{"compound": "WNi6Zn", "space_group": "P4/mmm", "method": "r²SCAN", "atomic volume [A^3/atom]": 11.3}
{"compound": "RbTlAgCl6", "space_group": "C2", "method": "r²SCAN+rVV10", "atomic volume [A^3/atom]": 30.7}
{"compound": "FeIr4CuGa2", "space_group": "P4/mmm", "method": "r²SCAN", "atomic volume [A^3/atom]": 13.5}
{"compound": "C10H9BrO5", "space_group": "P-1", "method": "r²SCAN+rVV10", "atomic volume [A^3/atom]": 9.6}
{"compound": "RbNiRhF6", "space_group": "P312", "method": "r²SCAN+U", "atomic volume [A^3/atom]": 16.6}
{"compound": "Mg2Pt4Zn3", "space_group": "C2/m", "method": "r²SCAN", "atomic volume [A^3/atom]": 14.8}
{"compound": "Ga6(BO3)5F3", "space_group": "P63/m", "method": "r²SCAN", "atomic volume [A^3/atom]": 9.7}
{"compound": "K3Tb2BiTe6", "space_group": "C2/m", "method": "r²SCAN+rVV10", "atomic volume [A^3/atom]": 35.5}
{"compound": "K2Li2NpO4", "space_group": "C2/m", "method": "r²SCAN+U", "atomic volume [A^3/atom]": 14.4}
{"compound": "PbTcO4", "space_group": "P21/c", "method": "r²SCAN", "atomic volume [A^3/atom]": 15.2}
{"compound": "Ba2Pd2Cu", "space_group": "C2/c", "method": "r²SCAN", "atomic volume [A^3/atom]": 25.5}
{"compound": "SrSnSi", "space_group": "C2/m", "method": "r²SCAN", "atomic volume [A^3/atom]": 28.9}
{"compound": "Sr2Au", "space_group": "Pnma", "method": "r²SCAN", "atomic volume [A^3/atom]": 34.9}
{"compound": "LaY2Ni", "space_group": "P4/mmm", "method": "r²SCAN", "atomic volume [A^3/atom]": 27.2}
{"compound": "LuTaO4", "space_group": "I41/a", "method": "r²SCAN", "atomic volume [A^3/atom]": 11.8, "observed": "LuTaO4 (P2/c): volume = 11.92 Å³/atom (diffraction)"}
{"compound": "Ba4ZnPu3O12", "space_group": "P-1", "method": "r²SCAN+U", "atomic volume [A^3/atom]": 16.0}
{"compound": "Li4MnHfO6", "space_group": "C2", "method": "r²SCAN+U", "atomic volume [A^3/atom]": 9.2}
{"compound": "MgMnV4O12", "space_group": "C2", "method": "r²SCAN+U", "atomic volume [A^3/atom]": 13.5}
{"compound": "BaAu6Ga2Ge2", "space_group": "P-1", "method": "r²SCAN", "atomic volume [A^3/atom]": 23.6}
{"compound": "RbGeVBr6", "space_group": "P312", "method": "r²SCAN+U+rVV10", "atomic volume [A^3/atom]": 34.1}
{"compound": "NdNi2Al3", "space_group": "P6/mmm", "method": "r²SCAN", "atomic volume [A^3/atom]": 16.3}
{"compound": "Co2Ni4Ga2C", "space_group": "P4/mmm", "method": "r²SCAN", "atomic volume [A^3/atom]": 10.6}
{"compound": "PrFe4Sb12", "space_group": "Im-3", "method": "r²SCAN", "atomic volume [A^3/atom]": 22.8}
{"compound": "Na3Sm3HfS8", "space_group": "R-3m", "method": "r²SCAN", "atomic volume [A^3/atom]": 24.5}
{"compound": "Cs2NbI4Cl2", "space_group": "I4/mmm", "method": "r²SCAN+rVV10", "atomic volume [A^3/atom]": 39.0}
{"compound": "LiBaGaN2", "space_group": "C2/m", "method": "r²SCAN", "atomic volume [A^3/atom]": 14.3}
{"compound": "ScZr3Pd4", "space_group": "I4/mmm", "method": "r²SCAN", "atomic volume [A^3/atom]": 18.4}
{"compound": "MnSb2O6", "space_group": "P42/mnm", "method": "r²SCAN+U", "atomic volume [A^3/atom]": 11.7, "observed": "MnSb2O6 (P321): volume = 11.75 Å³/atom (diffraction)"}
{"compound": "MnPtTe4", "space_group": "C2/m", "method": "r²SCAN+rVV10", "atomic volume [A^3/atom]": 25.7}
{"compound": "CuAg4Ga4", "space_group": "I4/mmm", "method": "r²SCAN", "atomic volume [A^3/atom]": 16.3}
{"compound": "BaCoPaO5", "space_group": "C2/c", "method": "r²SCAN+U", "atomic volume [A^3/atom]": 16.6}
{"compound": "Cu2FeSiSe4", "space_group": "I-42m", "method": "r²SCAN", "atomic volume [A^3/atom]": 21.1}